DFT results

Formula & Symmetry & Case & Method & Remark & Result & experiment \\
\hline
low quartz (silicon dioxide) & - & Ga$_{Si}$ defect, 1 in 9 & MACE-MPA-0+D3(BJ) (machine-learned potential) & - & substitutional energy 5.01 eV & - \\
ordered Zr$_{0.5}$Ti$_{0.5}$N(11$\bar{2}$0) slab & R$\bar{3}$m & 6.2 Å film & r2SCAN & - & surface energy 2.83 J m⁻² & - \\
WSSe & - & S$_{Se}^{0}$ defect in a sheet, 36-atom cell & PBEsol & doubtful & E$_{vac}$ − E$_{CBM}$ 4.02 eV & - \\
InSc$_2$N$_3$ & Immm & - & LDA & - & computed direct gap E$_g$,dir 1.522 eV & - \\
ordered AlAs$_{0.5}$Sb$_{0.5}$(11$\bar{2}$0) slab & R3m & 8.4 Å film & WC & - & ionisation energy 4.99 eV & - \\
ordered Ge$_{0.5}$Si$_{0.5}$O$_2$ & Cmmm & V$_{O}^{0}$ defect (next to 1 Ge and 2 Si), under -1.5% of biaxial strain in the (001) plane ({001} on the underlying tetragonal axes), 24-atom cell & PBE0@PBE & - & computed width of the largest electronic gap close to E$_F$ 5.199 eV; computed ε(lowest unoccupied) − ε(highest occupied) 5.199 eV & - \\
ZnHg$_4$SeTe$_4$(11$\bar{2}$0) slab & R3m & 9.0 Å film & PBEsol & - & computed direct gap E$_g$,dir 0.738 eV & - \\
CsRbMg2Br3I3 & P-6m2 & - & PBEsol & - & elastic stiffness coefficient c$_{11}$ 22.25 GPa; elastic stiffness coefficient c$_{12}$ 10.14 GPa; elastic stiffness coefficient c$_{13}$ 4.27 GPa; elastic stiffness coefficient c$_{33}$ 33.29 GPa; elastic stiffness coefficient c$_{44}$ -1.85 GPa; frequency of the highest optical mode at Γ in the computed cell 304.4 cm-1 & - \\
orthorhombic MgSiN2 & Pna21 & neutral N vacancy (site 1 of 2), 32-atom cell & PBE & - & M$_{tot}$ per cell 0.999 μB; largest atomic spin magnetic moment 0.140 μB & - \\
SnGe$_2$SiO$_8$ & Pmmm & V$_{O}^{0}$ defect (next to 1 Si), 36-atom cell, from the pure elements & MACE-MPA-0 (machine-learned potential) & - & energy of formation 4.10 eV & - \\
ordered Zr$_{0.5}$Ti$_{0.5}$Pt$_3$ & P6$_3$/mmc & - & PBEsol & - & DOS within ~0.4 eV of E$_F$ 0.393 states/eV per atom & - \\
Mo$_4$S$_4$Se$_3$Te & Pm & - & r²SCAN+D3(BJ) & - & ΔH$_f$ -0.83 eV atom⁻¹ & - \\
face-centered cubic platinum(1 1 1) slab & - & 4.6 Å film & PW91 & - & DOS within ~0.2 eV of E$_F$ 2.277 states/eV per atom & - \\
stannite CCdTS & - & N$_{S}$ defect, 1 in 16 & r2SCAN & - & substitutional energy 2.58 eV & - \\
MgFeF4 & Cmmm & (010) surface, 10.3 Å film & MACE-MPA-0 (machine-learned potential) & - & surface energy 0.56 J m⁻² & - \\
Al$_6$In$_3$Zn & P1 & - & PBEsol & doubtful & DOS within ~0.4 eV of E$_F$ 0.402 states/eV per atom & - \\
tetragonal germania(1 0 0) slab & - & 4.4 Å film & PBE & - & ionisation energy 8.39 eV & - \\
ordered Zn$_{0.5}$Cd$_{0.5}$O & P4/mmm & - & LDA & - & bulk modulus K 183 GPa & - \\
CoRe$_3$(10$\bar{1}$0) slab & P6$_3$/mmc & 4.6 Å film & PBEsol & - & WF 4.83 eV & - \\
4H-silicon carbide & - & - & PBEsol & - & atomic volume 10.4 Å³ per atom & SiC (R3m): volume = 10.33 Å³/atom (diffraction) \\
WTiHf$_2$Si$_8$ & C222 & C$_{i}^{0}$ defect, 24-atom cell, from the pure elements & SCAN & doubtful: it includes the strain energy of another functional's geometry & energy of formation 2.22 eV & - \\
AlIn$_4$P$_3$As$_2$ & R3m & - & LDA & - & electron effective mass 0.04 m_0 & - \\
CuMgP & Pnma & V$_{Mg}^{0}$ defect, 24-atom cell & optB88-vdW & - & computed width of the largest electronic gap close to E$_F$ 0.227 eV; computed ε(lowest unoccupied) − ε(highest occupied) 0.000 eV & - \\
ordered Hf$_{0.5}$Ti$_{0.5}$Si(0 1 0) slab & P2$_1$/m & 5.6 Å film & PBE & - & surface energy 1.83 J m⁻² & - \\